Calculated properties

* ordered AlAs0.5P0.5 (space group #160): GGA-PBEsol lowest Γ-point phonon frequency excluding acoustic modes (imaginary reported as negative) 61.50 cm⁻¹, ε∞ (isotropic average) 8.873, average κL at 300 K 39.42 W m-1 K-1, lattice thermal conductivity κ⊥ (normal to c) at 300 K 46.26 W m-1 K-1, isotopically pure lattice thermal conductivity κ_pure at 300 K, averaged over x, y and z 39.42 W m-1 K-1, mean long-wavelength refractive index 2.979
* HfSn2PtS8 (space group #12), (100) in-plane biaxial strain of -1.5%: GGA-PBEsol calculated smallest direct gap 0.652 eV
* Ag2InGaTeSe3 (space group #1): MACE-MPA-0 (machine-learned potential) atomic volume 28.9 Å^3/atom
* gamma′-trinickel aluminide (space group #221): r²SCAN+rVV10 net magnetization 0.23 Bohr magnetons per atom; vs experimental value: saturation moment per atom = 0.0575 μB (L12)
* CaPt2BP (space group #107), with the lattice vectors of CaCo2BP: r²SCAN+rVV10 calculated bandgap energy 0.00 eV
* HgMg3S2Te2 (space group P3m1): GGA-PBEsol (remark: without LO-TO splitting) highest-frequency Γ mode without LO–TO splitting 358 cm⁻¹
* Cd2MnS3 (space group P63mc), +2% biaxial strain in the (11-20) plane: HSE (remark: not the ground state) atomic volume 25.0 Å^3/atom
* SrCa2N2 (space group P-3m1): r²SCAN electron effective mass m* 0.28 m_e
* AgAl (space group P4/nmm): GAM (remark: doubtful: it relaxed to a cell whose proportions differ from the given one's by over 8%) calculated bandgap energy 0.00 eV
* Mg4CoNiO6 (space group #12): BEEF-vdW (remark: doubtful: it includes the strain energy of another functional's geometry) E_f -2.08 eV per atom
* LiHgBiF6 (space group #143): DSH calculated smallest direct gap 7.397 eV
* Ta3Cr (space group P4/mmm): LDA density of states within about 0.2 eV of the Fermi energy 1.174 states/eV per atom, Fermi-surface average of vF 4.617 10⁵ m/s
* Mg3Zr2 (space group #166), (0001) in-plane biaxial strain of +3%: EAM (force field) energy difference ΔE with respect to the unstrained lattice 15.40 meV/atom, average in-plane stress (tensile positive) 3.326 GPa
* RbCuTe (space group #194): BEEF-vdW lowest Γ-point phonon frequency excluding acoustic modes (imaginary reported as negative) 34.73 cm⁻¹
* Pb3P4 (space group P-43m): r²SCAN calculated density 6.403 g/cm3, average nearest-neighbor distance ⟨dNN⟩ 2.645 Å, lattice parameter a 5.782 Å, ⟨d⟩ from the Pb site to its 4 NNs 2.645 Å
* Nb3CrMo4 (space group #123): r²SCAN (remark: without LO-TO splitting) highest-frequency Γ mode without LO–TO splitting 309 cm⁻¹
* Hf3ZrTa4N4 (space group #107): BEEF-vdW atomic volume 14.4 Å^3/atom
* RbMgSbBr6 (space group #149): r²SCAN lowest Γ-point phonon frequency excluding acoustic modes (imaginary reported as negative) 26.86 cm⁻¹, ε∞ (isotropic average) 3.302, mean long-wavelength refractive index 1.817, extraordinary minus ordinary refractive index -0.198
* rock-salt CaO (space group Fm-3m), -3% uniaxial strain along [110]: PET-OMat-S+D3(BJ) (machine-learned potential) (remark: without LO-TO splitting) highest-frequency Γ mode without LO–TO splitting 302 cm⁻¹; vs experimental value: unstrained CaO (Fm-3m): highest zone-centre phonon = 311 cm⁻¹
* Cu2InGaS4 (space group #82), +1.5% [110] uniaxial strain: DD-RSH-CAM calculated bandgap energy 2.22 eV
* CsRb3TlBr5 (space group #1): HSE bulk modulus K 12 GPa
* Zr3NbZn2 (space group #123): HSE calculated bandgap energy 0.00 eV
* Ac2SH4 (space group #166): HSE calculated smallest direct gap 3.542 eV, hole effective mass (harmonic mean over directions) 0.399 m_e
* MgVN2 (space group #166): HSE density of states within about 0.2 eV of the Fermi energy 0.455 states/eV per atom, Fermi-surface average of vF 3.978 10⁵ m/s
* AgPt (space group P4/nmm), on the lattice of RuPt: HSE density of states within about 0.2 eV of the Fermi energy 0.345 states/eV per atom, Fermi-surface average of vF 9.797 10⁵ m/s
* pyrite platinum dinitride, -0.75% [001] uniaxial strain: MACE-MPA-0 (machine-learned potential) energy difference ΔE with respect to the unstrained lattice 0.756 meV/atom, uniaxial tensile stress (negative in compression) -3.348 GPa
* anticotunnite dilithium oxide, +1.6% [100] uniaxial strain: LDA energy difference ΔE with respect to the unstrained lattice 1.039 meV/atom, uniaxial tensile stress (negative in compression) 2.937 GPa
* GaAl2BSb4 (space group #156): PET-MAD-S 1.6 (machine-learned potential) lowest Γ-point phonon frequency excluding acoustic modes (imaginary reported as negative) 43.27 cm⁻¹
* post-perovskite calcium metastannate: r²SCAN+rVV10 calculated bandgap energy 3.21 eV; vs experimental value: CaSnO3 (Pnma): band gap = 4.6 eV (powder, diffuse reflectance)
* BaLa2O4 (space group #227): HSE (remark: without LO-TO splitting) highest-frequency Γ mode without LO–TO splitting 495 cm⁻¹
* NiIn2 (space group #225), (001) in-plane biaxial strain of -1%: SevenNet-l3i5 (machine-learned potential) energy difference ΔE with respect to the unstrained lattice 1.462 meV/atom, average in-plane stress (tensile positive) -1.166 GPa
* KGeO6I (space group #149): HSE bulk modulus K 63 GPa